First-principles data

According to r2SCAN, Au2AgZn in P4/mmm has a unit-cell parameter a of 3.017 Å, a unit cell dimension c of 7.253 Å, a D$_{calc}$ of 14.27 g cm⁻³, a ⟨d$_{NN}$⟩ of 2.748 Å, a shortest Ag–neighbor distance in the first coordination shell of 2.911 Å and a distance from silver to the furthest atom in its first coordination sphere of 3.017 Å. At the HSE06 level, potassium tantalate in R$\bar{3}$, no. 148 shows a unit-cell parameter a of 5.437 Å, a unit cell dimension c of 17.98 Å, a D$_{calc}$ of 5.803 g cm⁻³ and a ⟨d$_{NN}$⟩ of 2.077 Å. Experiment gives KTaO3 (perovskite, Pm-3m) a density of 6.97 g/cm³. According to HSE06, Ba2HfS4 in I4/mmm has a unit-cell parameter a of 4.932 Å, a unit cell dimension c of 15.72 Å, a D$_{calc}$ of 5.051 g cm⁻³ and a ⟨d$_{NN}$⟩ of 2.664 Å. Experimentally, it has a = 4.834, c = 15.842 Å (powder X-ray diffraction). At the r2SCAN level, SiGe3 in R3m (+1.5% biaxial strain in the (0001) plane) shows a unit-cell parameter a of 4.026 Å, a unit cell dimension c of 38.66 Å, a D$_{calc}$ of 4.517 g cm⁻³, a ⟨d$_{NN}$⟩ of 2.430 Å, a shortest Ge–neighbor distance in the first coordination shell of 2.401 Å and a distance from germanium to the furthest atom in its first coordination sphere of 2.464 Å.